Calculated properties

[GFN1-xTB (tight binding)] WSi4C5 (R3m) (remark: without LO-TO splitting): highest phonon wavenumber at q = 0 (without LO–TO splitting) = 779 1/cm
[DFT-PBEsol] chalcopyrite AlCuTe2, +1.5% biaxial strain parallel to (001): atomic volume = 27 Å^3/atom
[EV93] WHfS2Te2 (P-3m1), -1% biaxial strain in the (0001) plane: electronic DOS in a window of about ±0.4 eV centered on the Fermi energy = 0.438 states/eV per atom
[DFT-r2SCAN] UMo4Al8 (I4/mmm) (remark: doubtful: the cell isn't fully relaxed): electronic DOS in a window of about ±0.4 eV centered on the Fermi energy = 0.694 states/eV per atom, spin polarisation in the vicinity of the Fermi level = 12.41 %, largest on-site spin moment = 2.254 μB
[DFT-HSE06] Au2ZnGeSe4 (Pmn21): theoretical direct gap Eg,dir = 1.343 eV
[DFT-r2SCAN] RuAg2Cu3 (P3m1), +2.4% biaxial strain in the (0001) plane, other dimensions held (remark: doubtful): largest on-site spin moment = 1.105 μB
[PET-OMat-S (machine-learned potential)] CoNb7 (Im-3m): atomic volume = 17 Å^3/atom
[DFT-r2SCAN] In2Au2Sb (P-3m1), +2% biaxial strain parallel to (0001): electronic DOS in a window of about ±0.2 eV centered on the Fermi energy = 0.394 states/eV per atom
[DFT-PBEsol] Cd4BeSe5 (I-4): effective mass of electrons = 0.09 m_0
[DFT-HSE06] AgAuIn4 (P-6m2) (remark: doubtful): electronic DOS in a window of about ±0.4 eV centered on the Fermi energy = 0.274 states/eV per atom
[PET-OMat-S (machine-learned potential)] beta-U2N3 (remark: without LO-TO splitting): highest phonon wavenumber at q = 0 (without LO–TO splitting) = 469 1/cm
[DFT-PBEsol] Sn4AuPt2 (R-3m), (0001) biaxial strain, ε∥ = +3%, ε⊥ = 0: electronic DOS in a window of about ±0.2 eV centered on the Fermi energy = 0.350 states/eV per atom, elastic strain energy = 25.52 meV/atom, mean biaxial stress (tension positive) = 6.040 GPa
[DFT-PBEsol] WLi8Se3O16 (P2): lowest zone-center optical phonon frequency (negative if imaginary) = 70.65 1/cm, E_onset (α = 10 μm⁻¹) = 3.008 eV, 589 nm reflectivity = 14.28 %, index of refraction at 589 nm = 2.215, 589 nm extinction coefficient = 0.000, index of refraction at 193 nm = 1.971
[DFT (LDA)] WTaGe (P-62m) (remark: doubtful: it includes the strain energy of another functional's geometry): formation enthalpy = -0.2 eV/atom
[r²SCAN+D4] Xe (Im-3m): theoretical band gap = 6.9 eV [measured: Xe (Fm-3m): band gap 9.3 eV (exciton series limit in absorption and reflection)]
[DFT-r2SCAN] YSc2Al2N5 (R3m): hole eff. mass (directional harmonic avg.) = 0.448 m_0
[DFT-r2SCAN] In6N4PAs (P3m1), at 2 GPa: volumetric change = -1.938 %
[DFT-HSE06] MgSiO3 ilmenite, -4.5% [1-100] uniaxial strain: theoretical direct gap Eg,dir = 8.343 eV, hole eff. mass (directional harmonic avg.) = 1.330 m_0, elastic strain energy = 23.73 meV/atom, uniaxial normal stress (compression negative) = -19.25 GPa [measured: unstrained MgSiO3 (enstatite, Pbca): band gap 8.8 eV (300 K, normal-incidence specular reflectance)]
[vdW-DF-cx] Zr3SSe3Te2 (P3m1), +1.2% biaxial strain parallel to (0001): atomic volume = 26 Å^3/atom
[DFT-r2SCAN] Al8N2AsP3Sb2 (C2): crystal density = 3.540 g cm⁻³, ⟨dNN⟩ = 2.144 Å, a-axis lattice constant = 7.677 Å, cell parameter along the b axis = 10.43 Å, lattice parameter c = 7.681 Å, conventional unit-cell parameter β = 90.00 degrees
[PET-OMat-S (machine-learned potential)] Cu5PdP (P4/mmm): atomic volume = 13 Å^3/atom
[PET-OMat-S (machine-learned potential)] Cu8Ge (I4/mmm): elastic stiffness c44 = 63.44 GPa, ν (Hill average) = 0.356, longitudinal sound velocity vl (polycrystalline) = 4.540 km s⁻¹, isotropic aggregate VS = 2.147 km s⁻¹, Debye temperature (elastic) = 312.2 K
[DFT-PBEsol] SnRb2H5F (I4mm), +1.5% [100] uniaxial strain: atomic volume = 17 Å^3/atom
[DFT-PBEsol] GaKBr6 (P1), under uniaxial strain of -3% in the [001] direction, other dimensions fixed (remark: doubtful): effective mass of electrons = 1.92 m_0
[DFT-PBEsol] Al2HgCu2S5 (P1), Cm-ordered, unlike-pair fraction 68%: a-axis lattice constant = 3.765 Å, cell parameter along the b axis = 5.409 Å, lattice parameter c = 10.04 Å, crystal density = 4.651 g cm⁻³, ⟨dNN⟩ = 2.277 Å
[mBEEF] AlAu3Mn2 (P4mm): total magnetic moment per atom = 1.4 μ_B/atom
[DFT-r2SCAN] Zn4FeMn (Immm): atomic volume = 14 Å^3/atom
[DFT-r2SCAN] Sb6TeO12 (R-3) (remark: doubtful): hole eff. mass (directional harmonic avg.) = 2.077 m_0
[revTPSS] Cu4ZrMg (F-43m): theoretical band gap = 0.0 eV
[MACE-MPA-0 (machine-learned potential)] Cu3VSe4 (P-43m), started as P-43m: formation enthalpy = -0.5 eV/atom
[DFT (LDA)] TlAgNa2F6 (R3), -2% biaxial strain parallel to (11-20): effective mass of electrons = 0.57 m_0
[DFT (LDA)] Al3Rh2 (P-3m1) (remark: doubtful: it includes the strain energy of another functional's geometry): formation enthalpy = -0.8 eV/atom